Simulation summary

[DD-r²SCANH] gahnite (zinc aluminate): calculated min. direct gap = 7.522 eV
[r²SCAN] cubic tungsten(VI) oxide (remark: doubtful): calculated min. direct gap = 2.036 eV [measured: WO3 (P21/c): smallest direct gap = 3.5 eV (direct optical gap, photoelectrochemical)]
[DD-r²SCANH+SOC] C4H7I2NSe2 [Cc]: calculated min. direct gap = 3.691 eV
[sX-LDA] ordered In0.5Al0.5Se [Cm]: calculated min. direct gap = 1.333 eV
[r²SCAN] OsIn3 [P42/mnm]: calculated min. direct gap = 0.878 eV
[GW (G0W0 from r²SCAN)] C14H4Se12 [P-1], on the lattice of C14H4S12: calculated min. direct gap = 1.869 eV
[PBEsol] SnSi5 [C222]: calculated min. direct gap = 0.351 eV
[HSE06] Hf4SnS6Se4 [P3m1], at 0.5 GPa: calculated min. direct gap = 2.078 eV
[PBEsol] Sc4In3N7 [I4mm]: calculated min. direct gap = 0.281 eV
[HSE06] Ag3CuS2 [I41/a], +1.6% biaxial strain in the (001) plane: calculated min. direct gap = 2.056 eV, optical transition energy (median) = 4.952 eV [measured: unstrained Ag3CuS2 (room-temperature tetragonal, I41/amd): band gap = 1.05 eV (powder, 300 K, diffuse reflectance)]
[HSE06] Sn3Si2GeN8 [Cm], at 5 GPa: calculated min. direct gap = 2.545 eV, harmonic mean of the directional hole effective masses = 0.695 mₑ
[QSGW] GeCO4 [I-4]: calculated min. direct gap = 9.890 eV, optical transition energy (median) = 16.89 eV
[DSH] SrB2S4 [R-3], +3% biaxial strain in the (0001) plane: calculated min. direct gap = 4.891 eV
[vdW-DF3-opt2] Zr2TiS3Se3 [R3], -0.5% uniaxial strain along [11-20]: calculated min. direct gap = 0.647 eV
[PBEsol] Cs2RbKCd4Sb4 [C2/m], at 2 GPa: calculated min. direct gap = 0.298 eV
[LDA] RbCl2 [I4/mmm], -1.5% biaxial strain in the (110) plane: calculated min. direct gap = 2.874 eV
[HSE06] PbSnO2 [Pmmn], on the lattice of BaSnO2: calculated min. direct gap = 1.594 eV, optical transition energy (median) = 5.244 eV
[HSE06] NiSiS [Pca21]: calculated min. direct gap = 1.244 eV, harmonic mean of the directional hole effective masses = 0.363 mₑ
[DSH] Rb3NaAg2Bi2 [Pm]: calculated min. direct gap = 1.411 eV
[HSE06] CaMgTi4O8 [Amm2] (remark: doubtful): calculated min. direct gap = 0.975 eV
[HSE06] Cd2Zn4S5Te [P3]: calculated min. direct gap = 2.651 eV
[HSE06+D3] Ge2S3H2 [R-3], at 1.5 GPa: calculated min. direct gap = 3.582 eV
[LDA] Cu2ZnGeS2Te2 [C2] (remark: doubtful: the gap is so narrow that the bands may be crossed or inverted): calculated min. direct gap = 0.097 eV
[r²SCAN] Cd4GeSiO8 [P2/m]: calculated min. direct gap = 1.381 eV
[HISS+SOC] C7H8O2Te [P-1], at 4 GPa: calculated min. direct gap = 2.573 eV, harmonic mean of the directional hole effective masses = 1.302 mₑ
[HSE03] ordered Sr0.75Ca0.25O [Pm-3m]: calculated min. direct gap = 4.567 eV
[DD-RSH-CAM] epsilon-Bi2O3 [Pccn]: calculated min. direct gap = 3.792 eV, optical transition energy (median) = 7.636 eV [measured: Bi2O3 (β, tetragonal, P-421c): band gap = 2.58 eV]
[LDA] Na2TlPTe4 [I-42m] (remark: doubtful: it relaxed to a cell whose proportions differ from the given one's by over 8%): calculated min. direct gap = 0.689 eV
[HSE06+D3(BJ)] PtZr2S3Se3 [R3], on the lattice of HfZr2S3Se3: calculated min. direct gap = 1.947 eV, optical transition energy (median) = 4.004 eV
[TPSS] LaLuAl2O6 [P4/mmm], at 12 GPa: calculated min. direct gap = 3.758 eV
[r²SCAN] CdZn3O4 [P-4m2], -2.25% biaxial strain in the (001) plane, other dimensions held: calculated min. direct gap = 0.639 eV [measured: CdZn3O4 (alloy, P63mc): band gap = 2.46 eV (film, near-band-edge luminescence)]
[HSE06] orthorhombic indium vanadate, +2% biaxial strain in the (001) plane: calculated min. direct gap = 4.789 eV, E_strain = 6.464 meV atom⁻¹, mean in-plane stress (negative in compression) = 3.782 GPa